Computed values

## 6H-perovskite Ba₃BiIr₂O₉
HSE06 hybrid DFT results
theoretical minimum direct band gap: 0.90 eV

## orthorhombic intermetallic La₃Sc₅ [Cmmm]
r2SCAN meta-GGA results
shear elastic modulus: 22.6 GPa
elastic modulus (E): 56.8 GPa
negative ratio of transverse to axial strain: 0.26
D_calc: 4.60 g/cm3
bulk modulus: 39.1 GPa
AU: 4.8

## orthorhombic intermetallic Sr₆Ag₅Ga [Immm]
r2SCAN meta-GGA results
Sr 4d partial density of states at the Fermi level per eV per Sr atom: 0.83
Ag 4d partial density of states at the Fermi level per eV per Ag atom: 0.036
Ga 4s partial density of states at the Fermi level per eV per Ga atom: 0.030
Ga 4p partial density of states at the Fermi level per eV per Ga atom: 1.08

## tetragonal Mn₂RhS₄ (manganese rhodium sulfide) [P4₁22]
r2SCAN meta-GGA results
total magnetic moment per atom: 0.0 Bohr magnetons per atom

## triclinic Sr₂AgOsO₆ (strontium silver osmium oxide) [P1̄]
r2SCAN meta-GGA results
V/N: 14 Å3/atom

## orthorhombic intermetallic La₅PtAg₂ [Pbam]
r2SCAN meta-GGA results
optical absorption per unit volume of a small spherical particle in water between 400 and 700 nm: 26 μm²/μm³
optical absorption per unit volume of a small spherical particle in water between 700 and 1350 nm: 4.7 μm²/μm³

## tetragonal intermetallic SrMg₂Ag₂ [I4/mmm]
r2SCAN meta-GGA results
resistivity × MFP, worst axis: 15.0 ×10⁻¹⁶ Ω m²

## YRhPt2Ge2 [P-3m1]
r2SCAN meta-GGA results
V/N: 17 Å3/atom

## Mg2In3VS8 [R-3m]
r2SCAN meta-GGA results
band gap pressure coefficient: -11.6 meV/GPa
theoretical hydrostatic deformation potential of the gap (dE_g/dlnV): 0.87 eV
theoretical direct band gap deformation potential ∂Eg,dir/∂ln V: 0.83 eV
log-log slope of magnetic moment versus volume: 0.24
bulk modulus: 75.1 GPa

## rhombohedral KNa₂SmI₆ (potassium sodium samarium iodide) [R3]
r2SCAN+rVV10 results
remark: 4f levels left out
E above hull: 37 meV per atom
D_calc: 4.05 g/cm3
SOC-corrected formation energy: -1.537 eV atom⁻¹

## rhombohedral intermetallic CaMg₂Al₉ [R3̄m]
r2SCAN meta-GGA results
elastic constant C11: 103 GPa
elastic constant C12: 52.3 GPa
elastic constant C13: 43.4 GPa
elastic constant C33: 127 GPa
elastic constant C44: 26.3 GPa
elastic constant C14: 0.5 GPa

## C5H8BF3N2 [P21/m]
r2SCAN+rVV10 results
V/N: 9 Å3/atom
measured: volume 9.34 Å³/atom (173 K, diffraction)

## cubic PdSe₂
r2SCAN meta-GGA results
interband ε2 at 3 eV: 9.0
interband ε2 at 5 eV: 5.4

## monoclinic CsMnGa₂(PO₄)₃·2H₂O [C2/c]
r2SCAN+U results
hole effective mass along the a axis: 18 m₀
b-axis hole effective mass: 32 m₀

## orthorhombic intermetallic Hf₂PdPt [Amm2]
r2SCAN meta-GGA results
theoretical band gap: 0.0 eV

## triclinic FrKH₄ (francium potassium hydride) [P1]
r2SCAN meta-GGA results
splitting of the top two valence bands: 0.18 eV

## monoclinic RbTlHfS₃ (rubidium thallium hafnium sulfide) [P2₁/m]
r2SCAN+rVV10 results
formation energy per atom: -1.4 eV atom⁻¹

## K5Co2O4 [P-1]
r2SCAN meta-GGA results
minimum Co–O interatomic distance: 1.75 Å
minimum K–O interatomic distance: 2.65 Å

## tetragonal intermetallic La₄Ag₃ [I4/mmm]
r2SCAN meta-GGA results
magnetisation μ0M: 0.12 T
spin polarization at EF: 6 %

## tetragonal Nb₄ZnSi (niobium zinc silicide) [P4/mcc]
r2SCAN meta-GGA results
shear elastic modulus: 107 GPa
elastic modulus (E): 269 GPa
negative ratio of transverse to axial strain: 0.26
D_calc: 7.80 g/cm3
bulk modulus: 185 GPa
AU: 0.14

## 2H-TaS₂ [P6₃/mmc]
r2SCAN+rVV10 results
number of electrons in occupied 5d states per Ta atom: 3.8
number of electrons in occupied 3p states per S atom: 4.4
band center ε_3p − E_VBM of occupied S states: -3.26 eV

## tetragonal CdUMoO₆ (cadmium uranium molybdenum oxide) [P4₂nm]
r2SCAN+U results
valence-band hole effective mass within the ab plane: 4.1 m₀
mh* along c: 1.1 m₀

## Ba2Au2In [Cmmm]
r2SCAN meta-GGA results
hyperbolic bandwidth: 0.00 eV
average interband ε₂ between 800 and 2500 nm: 24

## Ca2CuSi [Amm2]
r2SCAN meta-GGA results
interband ε2 at 3 eV: 9.4
interband ε2 at 5 eV: 5.5

## orthorhombic intermetallic Sr₃Mg₉Ag₂ [Immm]
r2SCAN meta-GGA results
interband ε2 at 0.5 eV: 96
interband ε2 at 0.75 eV: 70
interband ε2 at 1 eV: 36
interband ε2 at 1.25 eV: 19
interband ε2 at 1.5 eV: 12
interband ε2 at 2 eV: 7.7

## triclinic C₁₀H₁₈N₈NiO₂ [P1̄]
r2SCAN+rVV10 results
elastic constant C44: 7.9 GPa
elastic constant C55: 10.6 GPa
elastic constant C66: 18.8 GPa
elastic constant C14: 3.2 GPa
elastic constant C15: -10.8 GPa
elastic constant C16: -3.0 GPa

## tetragonal Ni₈P (nickel phosphide) [I4/mmm]
r2SCAN meta-GGA results
resistivity × MFP, worst axis: 8.86 ×10⁻¹⁶ Ω m²
transport spin polarization: 13 %

## tetragonal SrCo₄Si₆ (strontium cobalt silicide) [I4̄2m]
r2SCAN meta-GGA results
number of electrons in occupied 3d states per Co atom: 8.1
mean energy of the filled cobalt 3d states measured from the Fermi level: -2.39 eV
number of electrons in occupied 3p states per Si atom: 2.8
mean energy of the filled silicon 3p states measured from the Fermi level: -4.01 eV

## cubic intermetallic Ba₁₂Pd₆Au [Im3̄]
r2SCAN meta-GGA results
Fermi-level density of states g(EF) in the presence of SOC: 0.49 per eV per atom

## Mg3Pd2Cu [P4/mmm]
r2SCAN meta-GGA results
DOS(EF): 0.34 per eV per atom

## SnTe2 [P63mc]
r2SCAN+rVV10 results
L* value: 71
CIELAB a* (+ red, − green): -1
b* value: 5
CIELAB chroma C*: 5

## rhombohedral intermetallic Ca₂Pd₃In [R3̄m]
r2SCAN meta-GGA results
interband ε2 at 0.5 eV: 23
interband ε2 at 0.75 eV: 50
interband ε2 at 1 eV: 47
interband ε2 at 1.25 eV: 36
interband ε2 at 1.5 eV: 26
interband ε2 at 2 eV: 11